Within HSE06 hybrid DFT, Pb5S2SeTe2 (space group Imm2) is found to have a theoretical maximum gap around the Fermi energy of 0.785 eV and a theoretical ε(lowest unoccupied) − ε(highest occupied) of 0.785 eV.
A neutral V-on-In antisite (site 2 of 2) in VIn2AlO6 (space group R3) (40-atom cell) was studied in HSE06 hybrid DFT, where its theoretical maximum gap around the Fermi energy equals 2.701 eV, its theoretical ε(lowest unoccupied) − ε(highest occupied) equals 2.701 eV, its total magnetic moment per cell equals 10 μ_B and its largest local spin magnetic moment μ_spin equals 1.692 μ_B.
A Tl-on-Al substitution (Tl_Al) in chalcopyrite CuAlSe2 (on 1 of 10 sublattice sites) was studied in DD-RSH-CAM, where its theoretical maximum gap around the Fermi energy equals 2.080 eV and its theoretical ε(lowest unoccupied) − ε(highest occupied) equals 2.080 eV. As measured, undoped CuAlSe2 (I-42d) has a band gap of 2.65 eV.
zinc gallium selenide (ZnGa2Se4) (space group P-42m) was studied in HSE06 hybrid DFT, where its theoretical maximum gap around the Fermi energy equals 2.149 eV and its theoretical ε(lowest unoccupied) − ε(highest occupied) equals 2.149 eV. When ZnGa2Se4 (defective stannite, I-42m) is measured, the band gap is 2.32 eV (single crystal, 298 K, optical absorption).
Within PBE0, beryllium zinc telluride (BeZn3Te4) (space group P-4m2) is found to have a theoretical maximum gap around the Fermi energy of 3.268 eV and a theoretical ε(lowest unoccupied) − ε(highest occupied) of 3.268 eV.
lanthanum rhodium carbide (LaRhC2) (space group P41) was studied in HSE06 hybrid DFT, where its theoretical maximum gap around the Fermi energy equals 0.224 eV and its theoretical ε(lowest unoccupied) − ε(highest occupied) equals 0.224 eV.
calcium sulfide (Ca6S5) (space group C2/m) was studied in HSE06 hybrid DFT, where its theoretical maximum gap around the Fermi energy equals 2.284 eV and its theoretical ε(lowest unoccupied) − ε(highest occupied) equals 0.938 eV.
Within DFT (PBEsol), a neutral Si-site vacancy (V_Si) (site 1 of 3) in TiSi3O8 (space group Pmmm) (cell size N_atoms = 36) (remark: doubtful: the moment doesn't fit the electron count, so bands are partly filled on this k-mesh) is found to have a theoretical maximum gap around the Fermi energy of 1.750 eV and a theoretical ε(lowest unoccupied) − ε(highest occupied) of 0.000 eV.